DFT results

According to r²SCAN+U, SrMnF₆ [R3̄, #148] has an effective valence band density of states (300 K) of 9.4e+20 per cm³, an energy offset ΔE to the next same-spin valence band of 0.03 eV and an energy spacing ΔE between the α- and β-spin valence-band tops of 0.32 eV.

At the DFT-r2SCAN level, Cd₂PtPuO₆ [C2/m, #12] shows a formation energy relative to the convex hull of 134 meV/atom, a cohesion energy of 4.49 eV/atom, a density of 9.22 g/cm³ and a spin-orbit-corrected formation energy per atom of -1.723 eV/atom.

At the DFT-r2SCAN level, Zr₃Rh₉Sn₃Si₂ [P6̄2m, #189] shows a L* (CIELAB colour) of 76, an a* value of -1, a CIELAB b* (+ yellow, − blue) of 1 and a C* value in CIELAB color space of 1.

According to r²SCAN+rVV10, C₁₀H₁₀AuN₂S₈ [P1̄, #2] has a volume per atom of 13 A^3/atom. In experiments on it, the volume is 13.30 Å³/atom (150 K, diffraction).

At the r²SCAN+rVV10 shifted to the HSE06 gap level, Sr₄AsPCl₂ [P2/m, #10] shows a long-wavelength refractive index of 2.28, an electronic contribution to the dielectric constant of 5.19, an index of refraction n for 589 nm light of 2.62, a Δn(λ → ∞) of 0.019, a birefringence (λ = 589 nm) of 0.173 and an E_onset (direct absorption, α = 1/μm) of 2.22 eV.

According to r²SCAN+rVV10, Tl₂HgBr₄ [C2/m, #12] has a per-atom electron population of the occupied Tl(6s) states of 1.9, a barycentre of the filled part of the Tl 6s band referenced to the valence band edge E_v of -3.45 eV, a per-atom electron population of the occupied Tl(6p) states of 0.9, a per-atom electron population of the occupied Hg(5d) states of 10, a barycentre of the filled part of the Hg 5d band referenced to the valence band edge E_v of -5.83 eV and a per-atom electron population of the occupied Br(4p) states of 5.4.

At the DFT-r2SCAN level, MoRh₅Zn₄ [P4/mmm, #123] (remark: metallic, and in good metals electrons carry most of the heat) shows a Pugh ratio (K/G) of 2.53, a longitudinal speed of sound of 5.51 km s⁻¹, a S-wave velocity V_S of 2.81 km s⁻¹, an average elastic wave velocity v_m of 3.14 km s⁻¹, a θ_D of 393 K and a lower limit of lattice thermal conductivity of 1.1 W/(m·K).

According to DFT-r2SCAN, MgS [Pmmn, #59] has a DOS effective mass m_d* of the conduction band of 0.31 m_e, an effective density of states for electrons at T = 300 K of 4.3e+18 per cm³, a splitting between the lowest and second-lowest conduction bands of 0.45 eV, a hole eff. mass of 2.1 m_e, a DOS effective mass m*_DOS (holes) of 5.2 m_e and an effective valence band density of states (300 K) of 3e+20 per cm³.

According to DFT-r2SCAN, SrRuGa₂ [R3̄m, #166] has a shear modulus of 34.2 GPa, a Young's modulus of 89.1 GPa, a transverse contraction ratio of 0.30, a density of 6.21 g/cm³, a B of 70.8 GPa and a universal anisotropy index (5G_V/G_R + K_V/K_R − 6) of 2.7.

At the r²SCAN+rVV10 shifted to the HSE06 gap level, KCuSeBr₆ [C2, #5] shows a long-wavelength refractive index of 2.50, an electronic contribution to the dielectric constant of 6.24, an index of refraction n for 589 nm light of 3.26, a Δn(λ → ∞) of 0.297, a birefringence (λ = 589 nm) of 1.093 and an E_onset (direct absorption, α = 1/μm) of 1.92 eV.

At the r²SCAN+rVV10 level, Rb₂K₃US₆ [C2/m, #12] shows a mean Rb Bader volume of 27.9 Å³, a mean K Bader volume of 22.8 Å³, a mean U Bader volume of 17.4 Å³ and a mean S Bader volume of 36.9 Å³.

At the DFT-r2SCAN level, MnPd₆Au [P4/mmm, #123] shows a density of states at the Fermi level with spin-orbit coupling of 0.91 per eV per atom.